Computed values

1. MoWTa₂Se₈ (Pmm2): AM05 (remark: doubtful) density of electronic states g(E) within roughly 0.4 eV on either side of the Fermi level 0.469 states/eV per atom
2. TiZrBa₂O₆ (P4/mmm), started as P4/mmm: r2SCAN meta-GGA (remark: doubtful: it includes the strain energy of another functional's geometry) ΔE_f -3.51 eV/atom
3. α′-gallium(III) sulfide (Cc): PBE+D3 computed E_g 1.73 eV; vs measured: band gap = 3.05 eV (monoclinic, single crystal, 300 K, thermoreflectance)
4. Si4GeSn3 (P2), +1% uniaxial strain along [010]: r2SCAN meta-GGA cell volume per atom 25.6 Å³/atom
5. AlGa₂PAs₂ (I4̄m2), +1.5% uniaxial strain along [100], other dimensions held: PBE+D3(BJ) computed E_g 1.17 eV
6. Co2NiAg (P3m1): DFT (PBEsol) cell volume per atom 12.1 Å³/atom
7. YIn₂ScN₄ (C2/m): MACE-MPA-0 (machine-learned potential) bulk modulus 140 GPa
8. Hf₅Ta₃Si₈ (Pmm2), on the lattice of Ta3Ti5Si8: DFT (PBEsol) density of electronic states g(E) within roughly 0.4 eV on either side of the Fermi level 0.484 states/eV per atom
9. PtZrS₂Se₂ (C2/m), +1% biaxial strain in the (100) plane: PBE+D3(BJ) strain energy per atom 1.349 meV atom⁻¹, direction-averaged in-plane stress σ_ip (positive for tension) 1.094 GPa
10. tetragonal tungsten disilicide (I4/mmm), -2.4% uniaxial strain along [110]: AM05 density of electronic states g(E) within roughly 0.2 eV on either side of the Fermi level 0.089 states/eV per atom
11. face-centered cubic copper: DFT (PBEsol) cell volume per atom 11.4 Å³/atom; vs measured: volume = 11.60 Å³/atom (diffraction)
12. MgHg₄SeTe₄ (R3m): PET-OMAD-S (machine-learned potential) cell volume per atom 33.2 Å³/atom
13. MoWS₄, two-dimensional (2D) nanosheet: revPBE VBM depth below vacuum 5.71 eV
14. AlGa₆InN₈ (Cm): PBEsol+D3(BJ) harmonic mean of the directional hole effective masses 0.516 mₑ
15. rock-salt TiN (Fm-3m), -3.6% uniaxial strain along [111]: DFT (PBE) lattice constant a 4.225 angstrom, density 5.457 g/cm³, mean nearest-neighbor separation 2.113 angstrom, minimum distance from Ti to its nearest neighbors 2.113 angstrom, largest Ti–ligand distance in the first coordination shell 2.113 angstrom, average transverse strain 0.977 %; vs measured: unstrained TiN (Fm-3m): a = 4.249 Å; unstrained TiN (cubic (fcc), Fm-3m): density = 5.4 g/cm³
16. rocksalt sodium bromide (Fm3̄m), -3.6% biaxial strain in the (001) plane: DFT (PBEsol) average electron effective mass 0.30 mₑ
17. silica (SiO₂) (C222₁), -4.5% biaxial strain in the (100) plane: DFT (PBEsol) cell volume per atom 13.8 Å³/atom; vs measured: unstrained SiO2 (C2221): volume = 15.08 Å³/atom (diffraction)
18. InScYN₃ (C2/m), C2/m order with 71% unlike pairs: PET-OMAD-S (machine-learned potential) cell volume per atom 12.7 Å³/atom
19. In₂Ni (I4/mcm): SevenNet-0 (machine-learned potential) cell volume per atom 19.5 Å³/atom
20. Ga₃InMg₂O₈ (R3̄m), +1.6% biaxial strain in the (0001) plane: HSE06@PBE computed minimum direct band gap 4.125 eV
21. Cu2Co3MoO8 (R-3m): r2SCAN meta-GGA highest spin magnetic moment among all atomic sites 2.790 μB
22. ZnPb₆Se₇ (R3̄m), +3.6% uniaxial strain along [0001]: DFT (PBEsol) cell volume per atom 27.0 Å³/atom
23. TaHfC₂ (R3̄m), on the lattice of TiTaC2: DFT-LDA DOS at the Fermi level 0.259 states/eV per atom, average Fermi velocity 8.384 10⁵ m/s
24. wurtzite AlN (P63mc), +2.4% biaxial strain in the (11-20) plane: MEAM (force field) strain energy per atom 12.18 meV atom⁻¹, direction-averaged in-plane stress σ_ip (positive for tension) 7.953 GPa